DFT results

1. InBPAs in Pmm2, no. 25: DFT-PBEsol volume 18.7 Å³/atom
2. Pb₂AsI in Amm2, no. 38, at 2 GPa: rev-vdW-DF2 volume 30.9 Å³/atom
3. zirconium titanium nitride (ZrTi₅N₆) in C2/m, no. 12, +1.2% uniaxial strain along [010]: GFN1-xTB (tight binding) volume 9.3 Å³/atom
4. phenacite-type germanium nitride, +0.5% uniaxial strain along [1-100]: PET-MAD-S 1.6+D3(BJ) (machine-learned potential) volume 12.2 Å³/atom
5. Nb in Im-3m: GFN1-xTB (tight binding) volume 19.1 Å³/atom; vs lab value: volume 17.98 Å³/atom (diffraction)
6. wadsleyite (Mg2SiO4) in Imma, +1% uniaxial strain along [001]: DFT-PBEsol volume 9.7 Å³/atom; vs lab value: unstrained Mg2SiO4 (Imma): volume 9.61 Å³/atom (diffraction)
7. B₄NPAs₂ in R3m, no. 160: GFN1-xTB (tight binding) volume 11.1 Å³/atom
8. intermetallic Pt₃Zn₃Sn₂ in Pmm2, no. 25, -1% uniaxial strain along [100]: DFT-PBEsol volume 16.3 Å³/atom
9. B2 AuY in Pm-3m, no. 221: MACE-MPA-0 (machine-learned potential) volume 23.5 Å³/atom; vs lab value: volume 22.54 Å³/atom (diffraction)
10. BaSrHfTiO6 in Pmmm, -0.5% biaxial strain in the (001) plane: DFT-PBE volume 13.6 Å³/atom
11. InAlN2 in P3m1: DFT-PBEsol volume 12.9 Å³/atom
12. W₄S₇Se in Pm, no. 6, -0.8% biaxial strain in the (001) plane: GFN1-xTB (tight binding) volume 17.0 Å³/atom
13. PtPdGeSi in Cc, no. 9: PET-OMAD-S (machine-learned potential) volume 15.3 Å³/atom
14. GeBi₂SeTe₃ in Imm2, no. 44, at 3 GPa: DFT-r2SCAN volume 30.8 Å³/atom
15. SnGeSiN4 in Pm, +1% biaxial strain in the (001) plane: DFT-PBE volume 13.5 Å³/atom
16. LiBF4 in P-43m: DFT-PBE volume 10.4 Å³/atom; vs lab value: LiBF4 (P3121): volume 12.67 Å³/atom (200 K, diffraction)